Compound  Symmetry  Case  expt.  Theory  Remark  Result
GeO₇Sc₂Si  Cm, #8  -  -  SevenNet-l3i5 (machine-learned potential)  -  Voigt–Reuss–Hill shear modulus 59.59 GPa; aggregate Young's modulus Y (VRH) 157.5 GPa; highest Γ-point phonon frequency of the simulation cell 1038 cm⁻¹; Sc₂Si₂O₇–Sc₂Ge₂O₇ mixing energy (C2/m endmembers as reference) 3.356 meV atom⁻¹; Hill-averaged Poisson ratio 0.322; polycrystalline longitudinal sound velocity 7.819 km s⁻¹
Y4HfTi2SnO14  C2/m  -  -  GGA-PBEsol  -  heat of formation -3.28 eV/atom
W  Im3̄m, #229  -  volume = 15.85 Å³/atom (diffraction)  rev-vdW-DF2  -  volume per atom 15.9 Å^3/atom
AlAs₂In  R3m, #160  Pb-for-In substitution, -1.2% biaxial strain in the (0001) plane (cubic {111}), 1 in 7 substituted  -  GGA-PBE  -  unit-cell parameter a 4.156 Å; length of lattice vector c 21.05 Å; average bond length at the dopant site (4 nearest neighbors) 2.764 Å; volume change per atom 1.351 %
Ga2NP  Pmn21  (100) surface, 3.5 Å film  -  GGA-PBEsol  -  calculated band gap 2.63 eV
Br₆Mg₂V  P3̄1m, #162  -  -  GGA-PBE  doubtful  calculated largest eigenvalue gap in the neighborhood of the Fermi level 1.279 eV
Ca₂OPbSr  P4/mmm, #123  -  -  PBE+D3(BJ)  -  volume per atom 24.0 Å^3/atom
scheelite-type O₄SiZr(001) surface  -  5.3 Å thick  -  GGA-PBE  -  surface energy γ 0.82 J/m^2
BeMgO₂  Cm, #8  -  -  GGA-PBE  -  calculated band gap 4.32 eV
InGaAl2N4  P-42m  Sn substituting for In, 1 in 4  -  PET-OMat-S (machine-learned potential)  -  ΔE_sub 0.39 eV
GaInO₃  P1, #1  -  GaInO3 (β-Ga2O3 type, C2/m): band gap = 3.3 eV (approximate)  HSE06@PBE  -  calculated largest eigenvalue gap in the neighborhood of the Fermi level 2.519 eV; calculated HOMO-LUMO gap 2.519 eV
GaP  P3m1, #156  Si-for-P substitution, 1/18 substitution  -  HSE  doubtful  total spin moment per cell 1 μ_B
fluorite-type MgF2  Fm-3m  -  MgF2 (P42/mnm): volume = 10.88 Å³/atom (diffraction)  AM05  -  volume per atom 10.1 Å^3/atom
Au₄Cs₃Rb  Im3̄m, #229  -  -  PET-MAD-S 1.6 (machine-learned potential)  -  heat of formation -0.32 eV/atom
Lu₂Se₃(010) surface  Immm, #71  8.3 Å thick  -  r²SCAN  -  mean distance to the closest neighbouring atom 2.730 Å; distance between the top and bottom atomic planes of the slab 6.439 Å; closest atom–atom distance 2.660 Å
Hf₃N₈Nb₅  Pmm2, #25  neutral missing N atom (site 1 of 4), 32-atom supercell  -  GGA-PBEsol  -  mean outward relaxation of the nearest neighbours around the defect 0.010 Å; largest host-atom relaxation distance 0.032 Å